Simulation summary

EAM (force field) predicts that NiPt (space group R-3m) has a volume of 12.7 Å³ per atom.

LDA predicts that MoReP2Cl2 (space group P-6m2) (at 1 GPa) has a volume of 15.8 Å³ per atom.

PBE gives monoclinic B6N5P (space group Cm) a volume of 6.9 Å³ per atom.

PW91 predicts that 3C-SiC (space group F-43m) has a volume of 10.5 Å³ per atom. Experiment gives it a volume of 10.35 Å³/atom (diffraction).